Simulation summary

compound  symmetry  case  experiment  method  remark  result
Hg₃BeTe₄  I-42m  temperature: 300  -  Boltzmann equation in r²SCAN+rVV10  -  average lattice thermal conductivity at room temperature from the Boltzmann transport equation with r2SCAN 0.68 W/m·K; r2SCAN BTE phonon thermal conductivity κ_ph in the direction of poorest heat conduction at room temperature 0.57 W/m·K; max-to-min anisotropy ratio of the phonon thermal conductivity at room temperature from r²SCAN BTE calculations 1.28; average phonon linewidth-to-frequency ratio at room temperature from the Boltzmann transport equation with r2SCAN 6.43 %; relative coherence contribution to the lattice thermal conductivity at room temperature (BTE, r2SCAN) 14.63 %
Mg₂NiTa₂O₈  C2/m  temperature: 300, grain: 50  -  Boltzmann equation in r²SCAN  without scattering by spins  average lattice thermal conductivity at room temperature from the Boltzmann transport equation with r2SCAN 10.63 W/m·K; r2SCAN BTE phonon thermal conductivity κ_ph in the direction of poorest heat conduction at room temperature 3.95 W/m·K; max-to-min anisotropy ratio of the phonon thermal conductivity at room temperature from r²SCAN BTE calculations 4.65; direction-averaged κ_L (r2SCAN, 300 K, 50 nm grains) 5.6 W/m·K
TiGeO₄  P-42₁m  temperature: 300  -  Boltzmann equation in r²SCAN  -  average lattice thermal conductivity at room temperature from the Boltzmann transport equation with r2SCAN 8.39 W/m·K; minimum over directions of the r2SCAN lattice thermal conductivity (LTC) at room temperature 7.84 W/m·K; max-to-min anisotropy ratio of the phonon thermal conductivity at room temperature from r²SCAN BTE calculations 1.11; average phonon linewidth-to-frequency ratio at room temperature from the Boltzmann transport equation with r2SCAN 3.50 %; relative coherence contribution to the lattice thermal conductivity at room temperature (BTE, r2SCAN) 9.63 %
Cu₂BeSnTe₄  I-42m  temperature: 300  -  Boltzmann equation in r²SCAN  without scattering by electrons  average lattice thermal conductivity at room temperature from the Boltzmann transport equation with r2SCAN 11.38 W/m·K; r2SCAN BTE phonon thermal conductivity κ_ph in the direction of poorest heat conduction at room temperature 10.17 W/m·K; max-to-min anisotropy ratio of the phonon thermal conductivity at room temperature from r²SCAN BTE calculations 1.18
Ag₂CdZn₃Ga₂S₈  P-4  temperature: 300  -  Boltzmann equation in r²SCAN+rVV10  -  average lattice thermal conductivity at room temperature from the Boltzmann transport equation with r2SCAN 3.04 W/m·K; r2SCAN BTE phonon thermal conductivity κ_ph in the direction of poorest heat conduction at room temperature 2.41 W/m·K; max-to-min anisotropy ratio of the phonon thermal conductivity at room temperature from r²SCAN BTE calculations 1.40; r2SCAN+vdW average phonon linewidth-to-frequency ratio at room temperature 1.7 %; relative coherence contribution to the lattice thermal conductivity at room temperature (dispersion-corrected r2SCAN) 4.34 %
AgCuHgSiS₄  Pc  temperature: 300  -  Boltzmann equation in r²SCAN+rVV10  -  average lattice thermal conductivity at room temperature from the Boltzmann transport equation with r2SCAN 0.60 W/m·K; lowest directional κ_L at room temperature (r2SCAN+vdW) 0.57 W/m·K; maximum-to-minimum directional phonon thermal conductivity ratio at room temperature from vdW-corrected r²SCAN 1.13; r2SCAN+vdW average phonon linewidth-to-frequency ratio at room temperature 5.0 %; relative coherence contribution to the lattice thermal conductivity at room temperature (BTE, r2SCAN) 22.50 %
AgMg₂InSe₄  Pmn2₁  temperature: 300  -  Boltzmann equation in r²SCAN  -  average lattice thermal conductivity at room temperature from the Boltzmann transport equation with r2SCAN 1.78 W/m·K; r2SCAN BTE phonon thermal conductivity κ_ph in the direction of poorest heat conduction at room temperature 1.68 W/m·K; max-to-min anisotropy ratio of the phonon thermal conductivity at room temperature from r²SCAN BTE calculations 1.11; r2SCAN average phonon linewidth-to-frequency ratio at room temperature 2.0 %; relative coherence contribution to the lattice thermal conductivity at room temperature (BTE, r2SCAN) 5.72 %
chalcopyrite CuGaSe₂  -  temperature: 300  -  Boltzmann equation in r²SCAN  -  average lattice thermal conductivity at room temperature from the Boltzmann transport equation with r2SCAN 8.25 W/m·K; r2SCAN BTE phonon thermal conductivity κ_ph in the direction of poorest heat conduction at room temperature 8.02 W/m·K; max-to-min anisotropy ratio of the phonon thermal conductivity at room temperature from r²SCAN BTE calculations 1.09; average phonon linewidth-to-frequency ratio at room temperature from the Boltzmann transport equation with r2SCAN 1.68 %; relative coherence contribution to the lattice thermal conductivity at room temperature (BTE, r2SCAN) 1.63 %
Ga₂GeO₅  P-1  temperature: 300  -  Boltzmann equation in r²SCAN  -  average lattice thermal conductivity at room temperature from the Boltzmann transport equation with r2SCAN 9.63 W/m·K; minimum over directions of the r2SCAN lattice thermal conductivity (LTC) at room temperature 7.92 W/m·K; lattice thermal conductivity anisotropy κ_max/κ_min at room temperature (r2SCAN) 1.45; r2SCAN average phonon linewidth-to-frequency ratio at room temperature 1.7 %; relative coherence contribution to the lattice thermal conductivity at room temperature (BTE, r2SCAN) 6.38 %
Ba₃In₂Te₂S₄  Imm2  temperature: 300  -  Boltzmann equation in r²SCAN  -  average lattice thermal conductivity at room temperature from the Boltzmann transport equation with r2SCAN 0.99 W/m·K; r2SCAN BTE phonon thermal conductivity κ_ph in the direction of poorest heat conduction at room temperature 0.65 W/m·K; max-to-min anisotropy ratio of the phonon thermal conductivity at room temperature from r²SCAN BTE calculations 2.36; average phonon linewidth-to-frequency ratio at room temperature from the Boltzmann transport equation with r2SCAN 3.20 %; relative coherence contribution to the lattice thermal conductivity at room temperature (BTE, r2SCAN) 11.86 %
Sc2SeS2  Fddd  temperature: 300  -  Boltzmann equation in r²SCAN  -  average lattice thermal conductivity at room temperature from the Boltzmann transport equation with r2SCAN 5.10 W/m·K; minimum over directions of the r2SCAN lattice thermal conductivity (LTC) at room temperature 4.79 W/m·K; max-to-min anisotropy ratio of the phonon thermal conductivity at room temperature from r²SCAN BTE calculations 1.13; average phonon linewidth-to-frequency ratio at room temperature from the Boltzmann transport equation with r2SCAN 1.23 %; relative coherence contribution to the lattice thermal conductivity at room temperature (BTE, r2SCAN) 6.56 %
Mg₄HgS₅  Cmc2₁  temperature: 300  -  Boltzmann equation in r²SCAN  -  average lattice thermal conductivity at room temperature from the Boltzmann transport equation with r2SCAN 3.62 W/m·K; r2SCAN BTE phonon thermal conductivity κ_ph in the direction of poorest heat conduction at room temperature 2.38 W/m·K; max-to-min anisotropy ratio of the phonon thermal conductivity at room temperature from r²SCAN BTE calculations 2.18; r2SCAN average phonon linewidth-to-frequency ratio at room temperature 1.6 %; relative coherence contribution to the lattice thermal conductivity at room temperature (r2SCAN) 8.36 %
MgZnS₂  Pna2₁  temperature: 300  -  Boltzmann equation in r²SCAN+rVV10  -  average lattice thermal conductivity at room temperature from the Boltzmann transport equation with r2SCAN 12.70 W/m·K; r2SCAN BTE phonon thermal conductivity κ_ph in the direction of poorest heat conduction at room temperature 12.09 W/m·K; max-to-min anisotropy ratio of the phonon thermal conductivity at room temperature from r²SCAN BTE calculations 1.11; r2SCAN+vdW average phonon linewidth-to-frequency ratio at room temperature 1.1 %; relative coherence contribution to the lattice thermal conductivity at room temperature (dispersion-corrected r2SCAN) 1.53 %
ZnSe₂  P-42₁m  temperature: 300, grain: 20  -  Boltzmann equation in r²SCAN+rVV10  -  average lattice thermal conductivity at room temperature from the Boltzmann transport equation with r2SCAN 3.77 W/m·K; r2SCAN BTE phonon thermal conductivity κ_ph in the direction of poorest heat conduction at room temperature 1.53 W/m·K; max-to-min anisotropy ratio of the phonon thermal conductivity at room temperature from r²SCAN BTE calculations 3.19; average phonon linewidth-to-frequency ratio at room temperature from the Boltzmann transport equation with r2SCAN 1.13 %; relative coherence contribution to the lattice thermal conductivity at room temperature (BTE, r2SCAN) 1.49 %; direction-averaged lattice thermal conductivity κ_L for 20 nm grains at room temperature from dispersion-corrected r2SCAN 1.23 W/m·K
Mg₂Cd₃Se₅  Cmc2₁  temperature: 300  -  Boltzmann equation in r²SCAN+rVV10  -  average lattice thermal conductivity at room temperature from the Boltzmann transport equation with r2SCAN 3.53 W/m·K; r2SCAN BTE phonon thermal conductivity κ_ph in the direction of poorest heat conduction at room temperature 2.73 W/m·K; max-to-min anisotropy ratio of the phonon thermal conductivity at room temperature from r²SCAN BTE calculations 1.54; r2SCAN+vdW average phonon linewidth-to-frequency ratio at room temperature 1.5 %
MgZn₄Se₅  I-4  temperature: 300  -  Boltzmann equation in r²SCAN+rVV10  -  average lattice thermal conductivity at room temperature from the Boltzmann transport equation with r2SCAN 13.43 W/m·K; r2SCAN BTE phonon thermal conductivity κ_ph in the direction of poorest heat conduction at room temperature 12.85 W/m·K; max-to-min anisotropy ratio of the phonon thermal conductivity at room temperature from r²SCAN BTE calculations 1.07; average phonon linewidth-to-frequency ratio at room temperature from the Boltzmann transport equation with r2SCAN 0.96 %; relative coherence contribution to the lattice thermal conductivity at room temperature (BTE, r2SCAN) 1.22 %
chalcopyrite CuGaS₂  I-42d  temperature: 300  thermal conductivity = 9.3 W/(m K) (295 K)  Boltzmann equation in r²SCAN  -  average lattice thermal conductivity at room temperature from the Boltzmann transport equation with r2SCAN 11.04 W/m·K; r2SCAN BTE phonon thermal conductivity κ_ph in the direction of poorest heat conduction at room temperature 10.56 W/m·K; max-to-min anisotropy ratio of the phonon thermal conductivity at room temperature from r²SCAN BTE calculations 1.14; r2SCAN average phonon linewidth-to-frequency ratio at room temperature 2.8 %
Cu₂SiTe₃  Cc  -  -  Boltzmann equation in r²SCAN  -  average lattice thermal conductivity at room temperature from the Boltzmann transport equation with r2SCAN 6.25 W/m·K; r2SCAN BTE phonon thermal conductivity κ_ph in the direction of poorest heat conduction at room temperature 6.12 W/m·K; max-to-min anisotropy ratio of the phonon thermal conductivity at room temperature from r²SCAN BTE calculations 1.06; average phonon linewidth-to-frequency ratio at room temperature from the Boltzmann transport equation with r2SCAN 1.29 %
NaYSe₂  R-3m  temperature: 300  -  Boltzmann equation in r²SCAN  -  average lattice thermal conductivity at room temperature from the Boltzmann transport equation with r2SCAN 4.46 W/m·K; r2SCAN BTE phonon thermal conductivity κ_ph in the direction of poorest heat conduction at room temperature 1.74 W/m·K; max-to-min anisotropy ratio of the phonon thermal conductivity at room temperature from r²SCAN BTE calculations 3.33; r2SCAN average phonon linewidth-to-frequency ratio at room temperature 1.7 %; relative coherence contribution to the lattice thermal conductivity at room temperature (BTE, r2SCAN) 2.64 %
MgZn₂Se₃  Cmc2₁  temperature: 300  MgZn2Se3 (alloy, P63mc): thermal conductivity = 2.287 W/(m K) (295 K, photopyroelectric calorimetry)  Boltzmann equation in r²SCAN  -  average lattice thermal conductivity at room temperature from the Boltzmann transport equation with r2SCAN 11.70 W/m·K; r2SCAN BTE phonon thermal conductivity κ_ph in the direction of poorest heat conduction at room temperature 10.46 W/m·K; max-to-min anisotropy ratio of the phonon thermal conductivity at room temperature from r²SCAN BTE calculations 1.22; average phonon linewidth-to-frequency ratio at room temperature from the Boltzmann transport equation with r2SCAN 0.90 %; relative coherence contribution to the lattice thermal conductivity at room temperature (BTE, r2SCAN) 1.03 %
RhSnS  P2₁/c  temperature: 300, grain: 50  -  Boltzmann equation in r²SCAN+rVV10  -  average lattice thermal conductivity at room temperature from the Boltzmann transport equation with r2SCAN 15.64 W/m·K; r2SCAN BTE phonon thermal conductivity κ_ph in the direction of poorest heat conduction at room temperature 14.90 W/m·K; max-to-min anisotropy ratio of the phonon thermal conductivity at room temperature from r²SCAN BTE calculations 1.12; average phonon linewidth-to-frequency ratio at room temperature from the Boltzmann transport equation with r2SCAN 0.62 %; relative coherence contribution to the lattice thermal conductivity at room temperature (BTE, r2SCAN) 0.60 %; average lattice thermal conductivity at room temperature for a grain size of 50 nm (BTE, r2SCAN) 5.06 W/m·K
InSiS₃  R-3  temperature: 300  -  Boltzmann equation in r²SCAN+rVV10  -  average lattice thermal conductivity at room temperature from the Boltzmann transport equation with r2SCAN 5.18 W/m·K; lowest directional κ_L at room temperature (r2SCAN+vdW) 2.22 W/m·K; max-to-min anisotropy ratio of the phonon thermal conductivity at room temperature from r²SCAN BTE calculations 3.01; r2SCAN+vdW average phonon linewidth-to-frequency ratio at room temperature 1.8 %; relative coherence contribution to the lattice thermal conductivity at room temperature (BTE, r2SCAN) 2.81 %
AgCuCdSiTe4  I-4  temperature: 300  -  Boltzmann equation in r²SCAN  -  average lattice thermal conductivity at room temperature from the Boltzmann transport equation with r2SCAN 2.11 W/m·K; r2SCAN BTE phonon thermal conductivity κ_ph in the direction of poorest heat conduction at room temperature 2.09 W/m·K; max-to-min anisotropy ratio of the phonon thermal conductivity at room temperature from r²SCAN BTE calculations 1.01; average phonon linewidth-to-frequency ratio at room temperature from the Boltzmann transport equation with r2SCAN 2.89 %; relative coherence contribution to the lattice thermal conductivity at room temperature (BTE, r2SCAN) 4.06 %
GaAl₄Sb₅  I-4  temperature: 300  -  Boltzmann equation in r²SCAN  -  average lattice thermal conductivity at room temperature from the Boltzmann transport equation with r2SCAN 40.27 W/m·K; minimum over directions of the r2SCAN lattice thermal conductivity (LTC) at room temperature 39.27 W/m·K; lattice thermal conductivity anisotropy κ_max/κ_min at room temperature (r2SCAN) 1.04; r2SCAN average phonon linewidth-to-frequency ratio at room temperature 0.3 %; relative coherence contribution to the lattice thermal conductivity at room temperature (BTE, r2SCAN) 0.21 %